Calculated properties

Compound	Symmetry	Theory	Mean atomic volume [A^3/atom]	measured
Ta5GeB2	I4/mcm	PBE	14.4	-
KBa2GdO4	I-42m	r2SCAN	18.7	-
CsCuNpS3	Cmcm	r2SCAN	26.6	volume = 25.55 Å³/atom (100 K, diffraction)
Fe3Se4	Pmm2	PBE	24.5	Fe3Se4 (C2/m): volume = 17.70 Å³/atom (diffraction)